First-principles data

r2SCAN meta-GGA run on Ba₇Sr₆Hg(O₂)₁₄ (P-1) finished: bulk modulus = 71 GPa
r2SCAN meta-GGA run on cristobalite-type phosphorus oxynitride (I2₁2₁2₁) finished: bulk modulus = 58 GPa [experimental value: PON (cristobalite-type, I-42d): bulk modulus 83 GPa (298 K, nonhydrostatic compression, Birch-Murnaghan fit spanning a subtle transition at 12-20 GPa, synchrotron X-ray diffraction)]
r2SCAN meta-GGA run on Sr₅O₄ (I4/m) finished: bulk modulus = 68 GPa
r2SCAN+rVV10 run on K3GeTe3 (C2/c) finished: bulk modulus = 13 GPa
r2SCAN+rVV10 run on K₈Hg₂In₅VTe₁₆ (P-42m) finished: bulk modulus = 22 GPa
r2SCAN meta-GGA run on NdMgNi₄ (F-43m) finished: bulk modulus = 126 GPa
r2SCAN+rVV10 run on Li₃Ba₂AgTe₄ (Pmc2₁) finished: bulk modulus = 34 GPa
r2SCAN+rVV10 run on Rh₂SnSb₂ (P6₃/mmc) finished: bulk modulus = 131 GPa
r2SCAN meta-GGA run on MgRe₂N₄ (Pbcn) finished: bulk modulus = 200 GPa
r2SCAN meta-GGA run on ordered In₀.₅Ga₀.₅Te₀.₅Se₀.₅ (Pnma) finished: bulk modulus = 17 GPa
r2SCAN meta-GGA run on tetragonal indium(III) sulfide finished: bulk modulus = 57 GPa [experimental value: bulk modulus 63 GPa (powder, high-pressure X-ray diffraction)]
r2SCAN meta-GGA run on Ba₇EuZr₂Ti₆O₂₄ (R3m) finished: bulk modulus = 136 GPa
r2SCAN meta-GGA run on NaSrZnSiC6 (R3m) finished: bulk modulus = 91 GPa
r2SCAN+rVV10 run on MoAlSi (Fdd2) finished: bulk modulus = 193 GPa
r2SCAN meta-GGA run on UAl₄C₄ (I4/m) finished: bulk modulus = 171 GPa
r2SCAN+rVV10 run on HgSn₃Se₇ (R-3) finished: bulk modulus = 37 GPa